* orthorhombic Si₂GeO₆ (space group C222, no. 21), +2.4% (100) biaxial strain: rigid-ion Morse (force field) V/N 15.2 Å3/atom
* orthorhombic ordered Ta₀.₂₅Nb₀.₇₅P (space group Pmmm, no. 47): GGA-PBE V/N 16.3 Å3/atom
* cubic LaPb₃ (space group Pm3̄m, no. 221): DFT-LDA (remark: doubtful: it includes the strain energy of another functional's geometry) ΔE_f -0.51 eV per atom; vs experiment: formation enthalpy -49.18 kcal/mol (AuCu3 type, 298 K, DTA)
* tetragonal CeAgCuGe₂ (space group I4̄m2, no. 119), -0.5% (001) biaxial strain: GGA-PBE net magnetic moment μ 0.14 μ_B/atom
* hexagonal SrBPF₁₀ (space group P6̄2m, no. 189): GGA-PBEsol hole eff. mass (directional harmonic avg.) 4.871 m₀
* triclinic In₂Ga₃AsN₄ (space group P1, no. 1), [001] axis strained by +2.4%, remaining dimensions unchanged: r²SCAN hole eff. mass (directional harmonic avg.) 0.249 m₀
* ErNbInC (space group P63mc): SevenNet-0 (machine-learned potential) bulk modulus B 116 GPa
* rock-salt NaBr (space group Fm-3m), +1% uniaxial strain along [001]: SevenNet-0 (machine-learned potential) E_strain 0.257 meV atom⁻¹, σ_uniaxial (tensile > 0) 0.295 GPa
* trigonal Mg₂ZnO₃ (space group P3̄m1, no. 164), +2.4% (0001) biaxial strain: r²SCAN electron band mass 0.32 m₀
* 2H-GaP: DFT-LDA V/N 19.9 Å3/atom; vs experiment: GaP (F-43m): volume 20.24 Å³/atom (diffraction)
* tetragonal In₂O₂BrI (space group P4mm, no. 99), in the unit cell of Bi₂O₂BrI: B3LYP calculated smallest direct gap 1.411 eV
* monoclinic Rb₆ClBr₅ (space group C2/m, no. 12), +1% (100) biaxial strain: r²SCAN electron band mass 0.34 m₀
* orthorhombic YAlO₃ (space group Imma, no. 74), [001] axis strained by +1.5%, remaining dimensions unchanged: HSE06@PBE calculated bandgap energy 6.19 eV
* orthorhombic MgCuPCl (space group Pmm2, no. 25), at p = 1.5 GPa: GGA-PBE mean density of states in a window of roughly ±0.2 eV centred on E_F 0.246 states/eV per atom, Fermi-surface average of v_F 4.733 10⁵ m/s
* Cu3Al5 (space group Pm), -1% uniaxial strain along [100]: GGA-PBE calculated bandgap energy 0.00 eV
* NbAs (space group I41md): GGA-PBE bulk modulus B 159 GPa; vs experiment: bulk modulus 179.6 GPa (tetragonal, powder, 300 K, high-pressure XRD)
* monoclinic ScBAs₂ (space group Cm, no. 8), +3% equibiaxial strain in (001), other strain components zero: GGA-PBE nearest-neighbor distance averaged over all atoms 2.265 Å, shortest Sc nearest-neighbour distance 2.598 Å, maximum first-shell bond length around scandium 3.550 Å
* rhombohedral ordered In₀.₇₅Ga₀.₂₅Sb (space group R3m, no. 160), +1.5% uniaxial strain parallel to [0001]: PET-MAD-S 1.6 (machine-learned potential) V/N 33.8 Å3/atom
* trigonal ordered Ti₀.₅Zr₀.₅S₂ (space group P3̄m1, no. 164), -2.4% (0001) biaxial strain: r²SCAN+D3(BJ) ε_zz (z normal to the (0001) plane) 0.998 %
* orthorhombic GeSi₄C₄Sn (space group Imm2, no. 44), -1% (001) biaxial strain: DFT-LDA (remark: doubtful) E_strain 2.482 meV atom⁻¹
* A-type Lu2O3 (space group P-3m1): GGA-PBEsol (remark: without LO-TO splitting) maximum zone-center phonon frequency (no LO-TO splitting) 532 cm^-1; vs experiment: Lu2O3 (Ia-3): highest zone-centre phonon 612 cm⁻¹ (Raman)
* orthorhombic Pb₂ZrHfO₆ (space group Pmm2, no. 25): MACE-MPA-0 (machine-learned potential) lowest optical phonon frequency at Γ (imaginary shown as negative) -58.08 cm^-1
* AgInSeS (space group I212121): r²SCAN hole eff. mass (directional harmonic avg.) 0.267 m₀
* monoclinic ordered NiGe₀.₂₅Si₀.₇₅ (space group P2₁, no. 4), at p = 10 GPa: GGA-PBE a 6.329 Å, unit cell dimension b 4.494 Å, c 6.383 Å, D_calc 7.164 g/cc, nearest-neighbor distance averaged over all atoms 2.352 Å, ⟨d_NN⟩ (Ni site, 13-fold coordination) 2.575 Å
* orthorhombic SrCdPCl (space group Pmm2, no. 25), in the unit cell of CaCdPCl: GGA-PBE Debye temperature Θ_D from the average sound velocity 219.2 K
* Fe2CoNiB2 (space group Fmm2), +2.25% biaxial strain in the (001) plane, other dimensions held: revPBE net magnetic moment μ 0.85 μ_B/atom
* trigonal SrMn₂As₂ (space group P3̄m1, no. 164), -1% (0001) biaxial strain: PET-OMat-S (machine-learned potential) (remark: not the ground state) E_strain 0.897 meV atom⁻¹, average in-plane normal stress (+ tensile, − compressive) -0.668 GPa
* tetragonal Al₃PAs₂ (space group I4̄m2, no. 119), [100] axis strained by +2.25%, remaining dimensions unchanged: DFT-LDA E_strain 4.744 meV atom⁻¹, σ_uniaxial (tensile > 0) 3.142 GPa
* rhombohedral HgPtF₆ (space group R3̄m, no. 166): SevenNet-0 (machine-learned potential) (remark: doubtful: it relaxed to a cell whose proportions differ from the given one's by over 8%) ΔE_f -1.30 eV per atom
* wurtzite CuCl (space group P6₃mc, no. 186), -0.5% (0001) biaxial strain: GGA-PBE V/N 20.0 Å3/atom; vs experiment: unstrained CuCl (P63mc): volume 21.25 Å³/atom (diffraction)
* hexagonal ZrSi (space group P6₃/mmc, no. 194), -1.6% (0001) biaxial strain: DFT-LDA E_strain 4.678 meV atom⁻¹, average in-plane normal stress (+ tensile, − compressive) -2.242 GPa
* trigonal HfZrSnS₆ (space group P3m1, no. 156), -1% (0001) biaxial strain: PET-OMAD-S+D3(BJ) (machine-learned potential) E_strain 2.092 meV atom⁻¹, average in-plane normal stress (+ tensile, − compressive) -1.675 GPa